Simulation summary

TM run on trigonal Pd2RhAl3 in P-3m1 finished: formation energy = -0.88 eV/atom
DFT-r2SCAN run on trigonal diyttrium carbide in P-3m1 finished: a = 3.598 Å, lattice constant c = 6.245 Å, crystal density = 4.503 g/cm^3, average nearest-neighbour interatomic distance = 2.477 Å
DFT-HSE06 run on Pb2SeTe in Pmm2, +2.4% uniaxial strain along [010] finished: atomic volume = 33.3 Å^3/atom
DFT-r2SCAN run on monoclinic Zr4CN3 in Pm finished: mean density of states in a window of roughly ±0.2 eV centred on EF = 0.364 states/eV per atom
GAM run on orthorhombic BaInGe in Pnma finished: calculated bandgap energy = 0.00 eV
DFT-r2SCAN run on monoclinic K2ThSnS4 in P2/m finished: one-third of the trace of the high-frequency dielectric tensor = 5.450, zero-frequency electronic refractive index (directional average) = 2.334
DFT-PBEsol run on Ag2Pb2S3 in C2/m (remark: doubtful: the gap is so narrow that the bands may be inverted) finished: average electron effective mass = 0.24 m₀
DFT-PBEsol run on TaNb5Si4 in P4/m finished: mean density of states in a window of roughly ±0.4 eV centred on EF = 0.569 states/eV per atom, modulus of rigidity (Hill average) = 122.7 GPa, Young's modulus (Voigt–Reuss–Hill average) = 307.9 GPa, highest Gamma-point phonon wavenumber of the calculated cell = 470.4 cm⁻¹, formation energy referenced to the P4/mbm phases of Nb3Si2 and Ta3Si2 = -11.52 meV/atom, Hill-averaged Poisson ratio = 0.254
DFT-HSE06 run on hexagonal MgSnS2 in P63mc finished: calculated bandgap energy = 1.67 eV
DFT-PBEsol run on 3R-silver gallium oxide finished: frequency of the lowest Γ-point optical mode (negative values denote imaginary frequencies) = 83.86 cm⁻¹
DFT-PBEsol run on trigonal ordered GaP0.5As0.5 in P3m1 finished: frequency of the lowest Γ-point optical mode (negative values denote imaginary frequencies) = 40.52 cm⁻¹
PET-MAD-S 1.6 (machine-learned potential) run on monoclinic BaSF in C2/m finished: atomic volume = 22.7 Å^3/atom [experiment: volume = 22.68 Å³/atom (293 K, diffraction)]
GW (G0W0@r2SCAN) run on CrGeF6 in P-1, on the lattice of CuGeF6 finished: calculated bandgap energy = 3.61 eV
DFT-HSE06 run on tetragonal NaBaAgPbSe4 in I-4 finished: calculated smallest valence-to-conduction band gap at the same k-point = 1.326 eV, orientationally averaged effective hole mass (harmonic average) = 1.235 m₀
DFT-HSE06 run on cubic ZrPtPdIn in F-43m finished: frequency of the lowest Γ-point optical mode (negative values denote imaginary frequencies) = 58.02 cm⁻¹
vdW-DF-cx run on monoclinic TaSn3S5Se3 in Pm finished: mean density of states in a window of roughly ±0.4 eV centred on EF = 0.200 states/eV per atom
DFT-r2SCAN run on tetragonal TaVW4Mo2 in P-4m2 finished: atomic volume = 15.7 Å^3/atom
BEEF-vdW run on SeP2O6F2 in P-3 finished: atomic volume = 13.7 Å^3/atom
TPSS run on monoclinic CuAl2Se3Br in Cm (remark: doubtful) finished: orientationally averaged effective hole mass (harmonic average) = 0.971 m₀
vdW-DF-C09 run on rhombohedral ordered Cd0.5Zn0.5Te in R3m finished: formation energy = -0.26 eV/atom
DFT-PBEsol run on monoclinic YCuS2 in P2/m finished: frequency of the lowest Γ-point optical mode (negative values denote imaginary frequencies) = 91.61 cm⁻¹
DD-PBE0 run on rock-salt SrTe in Fm-3m finished: calculated bandgap energy = 2.65 eV [experiment: smallest direct gap = 3.6 eV (optical spectroscopy)]
DFT-PBEsol run on C in Fd-3m finished: lattice thermal conductivity (κxx + κyy + κzz)/3 at room temperature = 2353 W/(m K), Tr(κL)/3 at room temperature with zero isotopic mass variance = 3247 W/(m K) [experiment: thermal conductivity = 2000 W/(m K) (diamond, 293 K)]
DFT-r2SCAN run on antiperovskite Mg3NSb, under biaxial strain of -1.6% in the (001) plane finished: strain energy = 4.996 meV/atom, mean in-plane normal stress in the tension-positive convention = -3.104 GPa
PBEsol+U run on Ni2GeO4 in Fd-3m finished: largest atomic spin magnetic moment = 1.784 μB [experiment: ordered moment = 2.2 μB (spinel, for Ni, neutron diffraction)]
WC run on BaMg3Se4 in Pm-3m (remark: doubtful: it includes the strain energy of another functional's geometry) finished: formation energy = -1.19 eV/atom
rVV10 run on LaIBr2 in Cmc21, +2% uniaxial strain along [100] finished: atomic volume = 34.9 Å^3/atom
DFT-r2SCAN run on HfSi in Cmcm, on the lattice of TiSi finished: mean density of states in a window of roughly ±0.2 eV centred on EF = 0.215 states/eV per atom, ⟨vF⟩ = 6.176 10⁵ m/s, Drude ħω_p (rms average over x, y and z) = 4.338 eV, (ρλ)_avg over directions = 19.98 10⁻¹⁶ Ω m²
rMS-RPBEl run on wurtzite BeO in P63mc, -1% biaxial strain in the (10-10) plane finished: strain energy = 2.203 meV/atom, mean in-plane normal stress in the tension-positive convention = -4.963 GPa
LAK run on orthorhombic Sr2MgSe3 in Immm finished: orientationally averaged effective hole mass (harmonic average) = 0.528 m₀, median photon energy of the optical transitions = 6.516 eV
PET-OMAD-S (machine-learned potential) run on chalcopyrite copper gallium diselenide in I-42d, under an applied pressure of 2 GPa finished: bulk elastic modulus = 77 GPa [experiment: CuGaSe2 (chalcopyrite, I-42d) at ambient pressure: bulk modulus = 71 GPa]
PET-OMat-S (machine-learned potential) run on Ga4NAs2Sb in I-42m finished: frequency of the lowest Γ-point optical mode (negative values denote imaginary frequencies) = 80.00 cm⁻¹, lattice thermal conductivity (κxx + κyy + κzz)/3 at room temperature = 16.76 W/(m K), κph(300 K) perpendicular to the c axis = 17.41 W/(m K), c-axis κ_lat at room temperature = 15.46 W/(m K), Tr(κL)/3 at room temperature with zero isotopic mass variance = 17.09 W/(m K)